Calculated properties

Crystal  Space group  Case  Functional  Remark  Result  observed
Ni$_{2}$In$_{3}$Bi  #42  -  hybrid DFT (HSE06)  without LO-TO splitting  top zone-centre optical mode 178 1/cm  -
Ag2Cu3CoSn2  Pm  at 4 GPa  MS1  -  calculated bandgap energy 0.00 eV  -
Hg$_{6}$S$_{2}$Se$_{3}$Te  #6  -  Stillinger-Weber (force field)  -  polycrystalline shear modulus in the Voigt-Reuss-Hill approximation 18.96 GPa; VRH Young's modulus 50.94 GPa; polycrystalline Poisson's ratio ν (Hill average) 0.344; speed of sound (longitudinal, polycrystalline) 3.135 km s⁻¹; v$_{t}$ (polycrystal) 1.531 km s⁻¹; Debye temperature (elastic) 168.8 K  -
SrMgO$_{4}$  #5  (100)-plane biaxial strain: +1%  DFT (PBEsol)  -  directionally averaged hole effective mass (harmonic mean) 1.760 m_e; median optical transition energy 9.414 eV; E$_{strain}$ 1.180 meV atom⁻¹; average in-plane stress (tensile positive) 1.851 GPa  -
sulfur  #15  -  r2SCAN+D3(BJ)  -  average electron effective mass 0.46 m_e  -
Pb$_{2}$Hg$_{3}$S$_{4}$Se  #44  -  MACE-MPA-0 (machine-learned potential)  without LO-TO splitting  top zone-centre optical mode 225 1/cm  -
Ti$_{2}$WC$_{2}$  #127  -  DFT (r2SCAN)  -  density of electronic states g(E) within roughly 0.2 eV on either side of the Fermi level 0.241 states/eV per atom  -
La$_{2}$Ag$_{3}$Al  #69  +6.75% shear deformation between [001] and [010]  r2SCAN+rVV10  -  calculated bandgap energy 0.00 eV  -
BaCaCdSb$_{2}$  #36  uniaxial [100] strain of +2%  PET-OMAD-S (machine-learned potential)  -  E$_{strain}$ 2.279 meV atom⁻¹; uniaxial normal stress (compression negative) 1.121 GPa  -
Sc$_{4}$Ag$_{2}$NiAl  #166  -  DFT (r2SCAN)  -  ρ 5.325 g/cm^3; mean nearest-neighbour (NN) spacing 2.789 Å; cell length a 4.753 Å; length of lattice vector c 23.02 Å; avg. NN distance at the Ni site (8 neighbors) 2.814 Å  -
Co$_{5}$Ga$_{6}$  #71  uniaxial [100] strain of -1%  DFT (PBEsol)  -  calculated bandgap energy 0.00 eV  -
MgIr$_{2}$Ga$_{2}$  #127  P = 6 GPa  DFT (PBEsol)  -  mean atomic volume 14.6 A^3/atom  -
CsO$_{2}$I  #15  -  DFT (PBEsol)  without LO-TO splitting  top zone-centre optical mode 668 1/cm  -
CdCr$_{2}$VO$_{6}$  #146  uniaxial strain ∥ [11$\bar{2}$0]: +3%, transverse dimensions constant  DFT (r2SCAN)  -  maximum first-shell bond length around oxygen 2.178 Å  -
V$_{2}$CrN  #194  -  DFT (PBEsol)  -  mean atomic volume 10.7 A^3/atom  -
B$_{8}$P$_{6}$SbAs  #38  -  GLLB-SC  -  average electron effective mass 0.31 m_e  -
Z phase (TaCrN)  -  -  PET-OMat-S (machine-learned potential)  -  C$_{44}$ 119.2 GPa; polycrystalline Poisson's ratio ν (Hill average) 0.274; speed of sound (longitudinal, polycrystalline) 6.531 km s⁻¹; v$_{t}$ (polycrystal) 3.644 km s⁻¹; Debye temperature (elastic) 539.3 K  -
FeTi$_{2}$S$_{4}$  #216  (111)-plane biaxial strain: +1.5%  DFT (PBEsol)  -  cell length a 9.924 Å; ρ 3.805 g/cm^3; mean nearest-neighbour (NN) spacing 2.274 Å; shortest S–neighbor distance in the first coordination shell 2.197 Å; maximum first-shell bond length around sulfur 2.453 Å; lattice strain perpendicular to the (111) planes -1.439 %  unstrained FeTi2S4 (heideite, C2/m): density = 3.95 g/cm³
CuInSn$_{6}$  #148  -  DFT (PBEsol)  -  lowest zone-center optical phonon frequency (negative if imaginary) 24.42 1/cm  -
MnGa$_{4}$  #229  -  TM  -  density of electronic states g(E) within roughly 0.4 eV on either side of the Fermi level 0.303 states/eV per atom; largest atomic spin magnetic moment 1.322 μ_B  ordered moment = 0.8 μB (for Mn, at 1.5 K, by neutron powder diffraction, on a polycrystal)
BeZn$_{3}$S$_{3}$Se  #156  -  DFT (LDA)  -  directionally averaged hole effective mass (harmonic mean) 0.437 m_e  -
SrAgSn  #187  -  HSE03  -  calculated bandgap energy 0.00 eV  -
Na$_{3}$VSe$_{4}$  #71  -  DFT (PBEsol)  -  calculated E$_{g}$^dir 0.828 eV  -
rhombohedral lithium niobate  #161  -  HSE06+BSE  -  binding energy of the lowest Q = 0 exciton 0.703 eV; optical gap (lowest bright exciton) 4.624 eV; index of refraction at 589 nm (excitons included) 2.361  refractive index = 2.2 (average index)